We ran HLE17 on Ba2 F2 Hg1 Te2 (space group P-4m2) and found that its computed minimum direct energy gap is 1.610 eV. When Cd1 O1 Rb2 Se2 Zn1 (space group Cm) is calculated with r²SCAN, the formation energy is -1.23 eV per atom. When BaScAgSe3 (space group Cmcm) (on the lattice of BaYAgSe3) is calculated with PET-OMAD-S (machine-learned potential), the lowest optical phonon frequency at Γ (imaginary shown as negative) is 39.57 cm-1. When Ca1 Mg1 Si1 (space group P63mc) is calculated with r²SCAN, the volume per atom is 22.9 Å³ per atom. Experimentally, Ca1 Mg1 Si1 (Pnma) has a volume of 22.68 Å³/atom (100 K, diffraction). We ran PBEsol on Al1 Ga1 In1 N3 (space group P63mc) and found that its hole conductivity effective mass (directional harmonic mean) is 0.593 mₑ, its G_VRH is 83.09 GPa, its polycrystalline Young's modulus (Hill) is 214.1 GPa, its elastic stiffness c11 is 283.6 GPa and its elastic stiffness c12 is 112.8 GPa. We ran r²SCAN on ordered Sr0.5Ca0.5LaPt4 (space group C2/m) and found that its average distance between Ca and its 12 nearest neighbours is 3.252 Å and its average distance between Sr and its 12 nearest neighbours is 3.268 Å. We ran r2SCAN+rVV10 on O1 Te5 W3 (space group Cm) (remark: without LO-TO splitting) and found that its ω_max(Γ) is 502 cm-1. When Cl6 Pb1 Rh1 (space group R-3m) is calculated with AM05, the density of states within about 0.2 eV of the Fermi energy is 0.519 states/eV per atom. When Tl2PbI2Cl2 (space group Cm) is calculated with AM05, the electron effective mass m* is 0.62 mₑ. We ran SevenNet-0 (machine-learned potential) on Bi1 Te1 Zn1 (space group Pmn21) (remark: doubtful: it relaxed to a cell whose proportions differ from the given one's by over 8%) and found that its formation energy is -0.08 eV per atom. When Ag1 O4 S1 (space group I-4) is calculated with PBEsol (remark: without LO-TO splitting), the ω_max(Γ) is 1012 cm-1. Measurements on Ag1 O4 S1 (beta, monoclinic CuSO4-related, P21/c) find a highest zone-centre phonon of 1184 cm⁻¹ (powder, Raman spectroscopy). We ran PET-MAD-S 1.6 (machine-learned potential) on ordered Cd0.75Zn0.25S0.75Te0.25 (space group R3m) and found that its volume per atom is 26.0 Å³ per atom. When Br3 Cs1 In1 (space group Imm2) (-3% equibiaxial strain in (001)) is calculated with SevenNet-0 (machine-learned potential), the elastic strain energy is 4.451 meV/atom and the mean biaxial stress (tension positive) is -0.560 GPa. When Bi1 Ni5 Te2 (space group I4/mmm) is calculated with r2SCAN+rVV10, the density of states within about 0.2 eV of the Fermi energy is 0.678 states/eV per atom. When C (space group Fd-3m) (+2.4% uniaxial strain along [111], other dimensions held) is calculated with r²SCAN, the mean nearest-neighbor separation is 1.547 Å, the distance from carbon to the closest atom in its first coordination shell is 1.547 Å and the distance from C to its farthest first-shell neighbor is 1.580 Å. We ran r2SCAN+rVV10 on CoIrGe2 (space group Pmc21) (remark: doubtful: the average over energy may be far from the value at the Fermi level itself, and can even change the other way) and found that its density of states within about 0.2 eV of the Fermi energy is 0.358 states/eV per atom. We ran PET-OMat-S (machine-learned potential) on Ge5 Si1 (space group P21) and found that its G_VRH is 43.01 GPa, its polycrystalline Young's modulus (Hill) is 102.6 GPa, its ν_VRH is 0.192, its HV (empirical estimate) is 6.495 GPa, its longitudinal wave velocity of the polycrystalline aggregate is 4.679 km s⁻¹ and its shear sound speed (polycrystalline) is 2.889 km s⁻¹. We ran PET-OMAD-S (machine-learned potential) on V3WRu2 (space group P4/mmm) and found that its lowest optical phonon frequency at Γ (imaginary shown as negative) is 106.6 cm-1. We ran r²SCAN on ordered Mg0.5Zn0.5O (space group P63mc) (at 9 GPa) and found that its volume change is -5.528 %. When Cd1 S2 Se1 Zn2 (space group C222) (+1% equibiaxial strain in (001)) is calculated with HSE06, the lattice parameter along the a axis is 3.853 Å, the b lattice parameter is 7.113 Å, the lattice parameter c is 9.042 Å, the crystal density is 5.177 g/cm^3, the mean nearest-neighbor separation is 2.445 Å and the distance from cadmium to the closest atom in its first coordination shell is 2.579 Å. We ran r²SCAN on CsAcTeSe (space group R3m) (+1% uniaxial strain along [11-20], other dimensions held) and found that its elastic strain energy is 0.638 meV/atom and its axial stress under uniaxial loading (tensile positive) is 0.475 GPa. When Ba3 Hf1 O9 Zr2 (space group P-3m1) ([0001], [11-20] shear strain component = +2.25%) is calculated with r²SCAN, the elastic strain energy is 2.592 meV/atom and the τ is 2.499 GPa. When Ag1 Ni7 (space group Fm-3m) (lattice fixed to that of Pd7Ag) is calculated with HSE06 (remark: without LO-TO splitting), the ω_max(Γ) is 169 cm-1. When Hf1 Mg1 N4 Sc2 (space group P2/m) (+1% uniaxial strain parallel to [100]) is calculated with PBEsol (remark: without LO-TO splitting), the ω_max(Γ) is 666 cm-1.